DFT results

When the Y2Sc2InN5(100) surface (space group C2/m) (9.6 Å film) is calculated with PET-OMat-S (machine-learned potential), the surface energy is 2.42 J/m².
When a neutral H vacancy (V_H) (site 2 of 4) in gamma-aluminium hydride (48-atom cell) is calculated with GGA-PBEsol, the mean outward shift of the defect site's first shell of neighbours is 0.002 Å and the largest shift of a host atom is 0.237 Å.
We ran SevenNet-l3i5+D3(BJ) (machine-learned potential) on chalcopyrite CuInS2 (space group I-42d) and found that its energy of formation is -0.55 eV per atom. As measured, it has a formation enthalpy of -222 kJ/mol, or -0.574 eV per atom (give or take 0.034, from 902 to 1,110 K, by Knudsen-cell mass spectrometry).
When CrTiCN (space group P4/mmm) is calculated with DFT-LDA (remark: not the ground state), the lattice constant a is 2.944 Å, the lattice constant c is 4.055 Å, the density is 5.946 g/cm³, the mean distance to the nearest neighbour is 2.028 Å and the shortest distance between two atoms is 2.028 Å.
When a neutral Ni vacancy (V_Ni) in PdNiSi4 (space group R-3m) (24-atom cell, from the pure elements) is calculated with GGA-PBEsol, the defect formation energy is 2.34 eV.
When GeSn2N4 (space group P2_1/m) is calculated with GGA-PBE (remark: doubtful: it includes the strain energy of another functional's geometry), the energy of formation is 0.26 eV per atom.
When a (0001) film of Ag (about 7 Å thick, with Au for the outermost Ag) is calculated with GGA-PBEsol, the density of states within about 0.2 eV of the Fermi level is 0.308 states/eV per atom.
We ran PBE+D3(BJ) on HfZrSnS6 (space group P3m1) and found that its lattice constant a is 3.633 Å and its lattice constant c is 17.29 Å.
When the VWN2(100) surface (space group Imm2) (9.8 Å film) is calculated with vdW-DF-C09, the work function is 4.32 eV.
When ScSn3 (space group P6_3/mmc) is calculated with GGA-PBEsol, the density of states within about 0.2 eV of the Fermi level is 0.604 states/eV per atom.
When ZrTiGe2Si2 (space group C2) is calculated with WC, the density of states within about 0.4 eV of the Fermi level is 0.361 states/eV per atom.
We ran r2SCAN meta-GGA on neutral Si on the Hf site (Si_Hf) in HfSiC2 (space group R3m) (28-atom cell) and found that its mean outward shift of the defect site's first shell of neighbours is -0.181 Å and its largest shift of a host atom is 0.218 Å.